Calculated properties

compound	symmetry	case	theory	remark	result	experimental value
rhombohedral InSTeY	R3m	-	r²SCAN	-	a-axis lattice constant 4.215 Å; lattice constant c 23.94 Å; density 4.916 g/cm³; average distance from each atom to its closest neighbor 2.938 Å	-
hexagonal Al$_5$Cu	P$\bar{6}$2m	-	r²SCAN	doubtful: the k-mesh, or the interpolation on it, may be too coarse	a-axis lattice constant 4.779 Å; lattice constant c 4.603 Å	-
rhombohedral ordered Sn$_{0.5}$Ge$_{2.5}$C	R3m	biaxial ε$_∥$ = +1.5%, (0001) plane	r²SCAN	-	a-axis lattice constant 3.789 Å; lattice constant c 37.13 Å; density 5.460 g/cm³; average distance from each atom to its closest neighbor 2.144 Å; distance from carbon to the closest atom in its first coordination shell 1.519 Å; longest C–neighbour distance in the first coordination sphere 1.519 Å	-
cubic GaNbO$_4$	F$\bar{4}$3m	-	HSE	-	a-axis lattice constant 8.411 Å; density 2.530 g/cm³; average distance from each atom to its closest neighbor 1.819 Å	-
rhombohedral ordered Mg$_{0.75}$Zn$_{0.25}$Se	R$\bar{3}$m	at 7.5 gigapascals	r²SCAN	-	a-axis lattice constant 3.728 Å; lattice constant c 36.51 Å; density 5.149 g/cm³; average distance from each atom to its closest neighbor 2.628 Å; distance from selenium to the closest atom in its first coordination shell 2.604 Å; longest Se–neighbour distance in the first coordination sphere 2.654 Å	-
trigonal Fe$_2$Si	P$\bar{3}$m1	biaxial ε$_∥$ = -0.5%, (0001) plane	GGA-PBEsol	-	a-axis lattice constant 3.864 Å; lattice constant c 4.791 Å; density 7.494 g/cm³; average distance from each atom to its closest neighbor 2.352 Å; distance from iron to the closest atom in its first coordination shell 2.334 Å; longest Fe–neighbour distance in the first coordination sphere 2.407 Å	unstrained Fe2Si (P-3m1): a = 3.978, c = 5.069 Å (single crystal, single-crystal X-ray diffraction); unstrained Fe2Si (phase not stated): density = 7 g/cm³
orthorhombic Ir$_3$Li$_3$Si$_2$SnTi$_3$	Imm2	biaxial ε$_∥$ = +2.25%, (100) plane	HSE	-	a-axis lattice constant 4.203 Å; cell length b 13.09 Å; lattice constant c 6.203 Å; density 8.916 g/cm³; average distance from each atom to its closest neighbor 2.563 Å; distance from silicon to the closest atom in its first coordination shell 2.577 Å	-
SrO2	C2/c	-	HSE	-	a-axis lattice constant 7.145 Å; cell length b 3.866 Å; lattice constant c 7.429 Å; density 4.372 g/cm³; average distance from each atom to its closest neighbor 1.826 Å; lattice angle β of the conventional cell 117.7 °	SrO2 (I4/mmm): density = 4.78 g/cm³